According to r2SCAN+rVV10, NaTaSi2P4 (R3m) has a formation energy per atom of -0.4 eV atom⁻¹.
At the PET-OMAD, anharmonic (SCPH), static frequency at 300 K (on a structure that the potential relaxed and DFT didn't) level, CoBe₂ (I4/mmm, #139) (temperature: 300) shows a static SCPH frequency of the lowest zone-center optical mode at 300 K using an MLIP of 424 cm^-1.
At the DFT (r2SCAN) level, Sr₄Re₇O₂₈Br (P2, #3) (treated as non-magnetic) shows a mass density of 4.12 g cm⁻³ and an E_coh of 5.71 eV atom⁻¹.
According to DFT (r2SCAN), La₂Cd₃Sn₃O₁₂ (P1, #1) has a formation energy per atom of -2.1 eV atom⁻¹.
At the DFT (r2SCAN) level, NaNiGe (P4/nmm, #129) (wavelength: 633, thickness: 10) shows a C* of 17, a solar absorptance of a flat surface of 47 %, a luminous transmittance T_lum at a film thickness of 10 nm of 48 % and a spectral width of the hyperbolic region of 0.76 eV.
At the DFT-PBEsol level, CaNiGeH (P4/nmm, #129) shows a V/N of 15 Å³ per atom. In the lab, it shows a volume of 15.52 Å³/atom (diffraction).
According to DFT (r2SCAN), LaRuSi₂ (P2₁/m, #11) has a mass density of 6.42 g cm⁻³, an E_compound − E_competing phases of -25 meV per atom, an E_coh of 5.77 eV atom⁻¹ and a DOS at E_F of 0.42 per eV per atom.
At the r2SCAN, averaged at 300 K level, Pb₂HgBr₆ (C2/m, #12) shows a mean hole effective mass m_h* of 1.70 m_e.
According to r2SCAN+D4, GaTeI (P2₁/c, #14) has an average electron effective mass of 0.71 m_e.
At the r2SCAN+rVV10 level, MgZrBr₄Cl₂ (C2, #5) shows a net magnetic moment μ of 0.0 Bohr magnetons per atom.
According to DFT-PBEsol, Li2BeSi (R-3m) has a resistivity of a square wire of width 8 nm at 300 K of 41.8 micro-ohm cm.
At the r2SCAN+rVV10 level, SrMg2N2 (P-3m1) shows a mass density of 3.83 g cm⁻³, an E_compound − E_competing phases of -42 meV per atom and an E_coh of 3.96 eV atom⁻¹.